Experimentally, TiO2 (P42/mnm) has a shear modulus of 112.04 GPa (rutile, single crystal, 298 K, Hill average from single-crystal constants, ultrasonic pulse), a Young's modulus of 283 GPa (rutile, ceramic), a C11 of 273 GPa (rutile, single crystal, 293 K), a C12 of 177 GPa (rutile, 298 K) and a C13 of 149 GPa (rutile, single crystal, 293 K).
Task: estimate the PBEsol result for rutile titanium dioxide (P4₂/mnm).
Answer: VRH shear modulus G 112.1 GPa, VRH Young's modulus 288.9 GPa, elastic constant C11 278.0 GPa, elastic constant C12 195.5 GPa and elastic constant C13 162.1 GPa

Measurements on SnO2 (P42/mnm) find a volume of 11.91 Å³/atom (diffraction).
Q: What does rigid-ion Morse (force field) give for SnO2 (P42/nmc)?
A: The V/N is 12 Å³/atom.

Task: estimate the PBE result for Ta2AsP (Imm2) (-3% biaxial strain in the (001) plane).
Answer: N(E) within ~0.2 eV of E_F 0.133 states/eV per atom, energy difference ΔE with respect to the unstrained lattice 34.41 meV atom⁻¹ and direction-averaged in-plane stress σ_ip (positive for tension) -11.10 GPa

Q: What does PBEsol give for In2Al2P3As (Pm) (on the lattice of In2Al2P3Sb)?
A: The bulk modulus K is 55 GPa.

Task: estimate the PBEsol result for monoclinic La₂PtAuAl₆ (Cm) (at a pressure of 1 GPa).
Answer: theoretical band gap E_g 0.0 eV

Task: estimate the WC result for Al2SeS (Pmn21).
Answer: theoretical band gap E_g 1.6 eV

Q: What does RPBE give for trigonal TaMoS₃Se (P3m1) (uniaxial strain ε = -1% along [11̄00])?
A: The N(E) within ~0.2 eV of E_F is 0.420 states/eV per atom.

Q: What does PET-OMAD-S (machine-learned potential) give for hexagonal zinc oxide (P6₃mc) (remark: without LO-TO splitting)?
A: The maximum zone-center phonon frequency (no LO-TO splitting) is 536 cm^-1.

Task: estimate the PBE+D3(BJ) result for monoclinic TiZrSe₂Te₂ (Pm) (cell parameters taken from TiPtSe₂Te₂).
Answer: mean nearest-neighbor separation 2.622 Å and average of the 6 shortest interatomic distances from the Zr site 2.736 Å

In experiments on CuGaSe2 (chalcopyrite, I-42d), the density is 5.56 g/cm³.
Q: What does PBEsol give for hexagonal copper gallium diselenide (P6₃/mmc)?
A: The a-axis lattice constant is 3.789 Å, the lattice parameter c is 14.48 Å, the density is 5.373 g/cm3, the mean nearest-neighbor separation is 2.330 Å, the minimum first-shell coordination distance d_min of Ga is 2.584 Å and the longest Ga bond length in the first coordination shell is 2.584 Å.

Q: What does PBEsol give for tetragonal calcium lanthanum sulfide (I4̄2d) (-1% isotropic strain within the (001) plane)?
A: The frequency of the lowest Γ-point optical mode (negative values denote imaginary frequencies) is 94.72 cm^-1.

Task: estimate the PBEsol result for trigonal Hf₂VO₆ (P3̄m1) (remark: without LO-TO splitting).
Answer: maximum zone-center phonon frequency (no LO-TO splitting) 614 cm^-1

Q: What does LDA give for trigonal BiGa₂N₃ (P3m1)?
A: The E_form is -0.1 eV atom⁻¹.

Task: estimate the SevenNet-l3i5+D3(BJ) (machine-learned potential) result for ZnAl2SnO6 (P-3m1).
Answer: bulk modulus K 106 GPa

Task: estimate the PBEsol result for monoclinic HfZr₂TiO₈ (Pm) (-2.4% isotropic strain within the (001) plane).
Answer: a-axis lattice constant 5.206 Å, cell length b 3.326 Å, lattice parameter c 7.712 Å, density 6.866 g/cm3, mean nearest-neighbor separation 2.022 Å and minimum first-shell coordination distance d_min of Zr 2.038 Å

Task: estimate the PBEsol result for HfGeO4 (P-421m) (remark: doubtful: it includes the strain energy of another functional's geometry).
Answer: E_form -2.5 eV atom⁻¹

Measurements on NaAgO (I4/mmm) find a volume of 17.43 Å³/atom (diffraction).
Q: What does PET-OMAD-S+D3(BJ) (machine-learned potential) give for NaAgO (I4/mmm)?
A: The V/N is 16 Å³/atom.

Task: estimate the PBE result for SrCaO2 (R-3m) (-1.2% uniaxial strain along [0001]).
Answer: average transverse strain 0.282 %

Q: What does rev-vdW-DF2 give for monoclinic SnCdSSe (Pm)?
A: The a-axis lattice constant is 4.139 Å, the cell length b is 4.113 Å, the lattice parameter c is 11.38 Å, the density is 5.865 g/cm3, the mean nearest-neighbor separation is 2.735 Å and the angle β between the conventional lattice vectors a and c is 90.35 deg.

Q: What does SevenNet-0 (machine-learned potential) give for rhombohedral NbBGe₂ (R3m) (at a pressure of 5 GPa)?
A: The V/N is 15 Å³/atom.

Task: estimate the PBEsol result for orthorhombic PbCd₂SeTe₂ (Imm2) (at a pressure of 4 GPa).
Answer: V/N 33 Å³/atom

Task: estimate the HSE06 result for orthorhombic Zn₅S₃SeTe (Imm2) (-1% isotropic strain within the (001) plane).
Answer: theoretical band gap E_g 2.0 eV

Task: estimate the PBEsol result for monoclinic WSiC₂ (Cm).
Answer: E_form 0.3 eV atom⁻¹

Q: What does PBEsol give for CrB-type ThRh?
A: The V/N is 22 Å³/atom.

Q: What does SCAN give for monoclinic GeSi₃O₈ (C2/m)?
A: The theoretical band gap E_g is 4.6 eV.

Q: What does LDA give for monoclinic In₂ScAlN₄ (Pm)?
A: The hole effective mass m_h* harmonically averaged over directions is 0.479 m_e.

Q: What does MACE-MPA-0 (machine-learned potential) give for hexagonal Nb₃AlC₂ (P6₃/mmc)?
A: The V/N is 14 Å³/atom.

Experiment gives MnNi2Sn (Fm-3m) a saturation moment per atom of 1.012 μB (saturation magnetisation).
Task: estimate the revPBE result for Heusler MnNi₂Sn (Fm3̄m).
Answer: net spin moment 1.0 μ_B/atom

Task: estimate the PBEsol result for cubic TaRu (Pm3̄m) (cell parameters taken from ZrRu).
Answer: N(E) within ~0.2 eV of E_F 1.681 states/eV per atom, elastic constant C11 68.54 GPa, elastic constant C12 250.0 GPa and elastic constant C44 57.47 GPa

Q: What does r²SCAN give for SnSiO3 (Pm-3m)?
A: The frequency of the lowest Γ-point optical mode (negative values denote imaginary frequencies) is -118.2 cm^-1.

Task: estimate the AM05 result for rhombohedral AgNiSeTe (R3m) (at a pressure of 12 GPa).
Answer: V/N 17 Å³/atom

Task: estimate the PBEsol result for monoclinic MgCd₂ZnO₄ (Pm).
Answer: V/N 14 Å³/atom